evGW0 run on RhBO3 (R-3c, #167) finished: calculated band gap = 3.07 eV
DFT (r2SCAN) run on Y2Mo3Si4 (yttrium molybdenum silicide) (P2_1/c, #14) finished: calculated band gap = 0.00 eV
r²SCAN+rVV10 run on PdSnS (palladium tin sulfide) (P2_13, #198) finished: calculated band gap = 0.21 eV
HSE06+D3 run on SnP2S6 (R3, #146) finished: calculated band gap = 2.30 eV; vs expt.: band gap 2.3 eV (layered rhombohedral R3, single crystal, UV-Vis-NIR transmission)
DFT (r2SCAN) run on TiAl7B4 (P-3m1) finished: calculated band gap = 0.00 eV
hybrid DFT (HSE06) run on γ-germanium monoselenide (P6_3mc, #186) finished: calculated band gap = 0.28 eV; vs expt.: GeSe (P63mc): optical gap 0.5 eV (nanostructure, doped, 295 K, synchrotron FTIR absorbance)
DFT (r2SCAN) run on double perovskite ScBa2SbO6 finished: calculated band gap = 4.19 eV; vs expt.: band gap 4.2 eV (powder, diffuse reflectance)
hybrid DFT (HSE06) run on YB3O6 (yttrium metaborate) (P-6m2, #187) finished: calculated band gap = 5.90 eV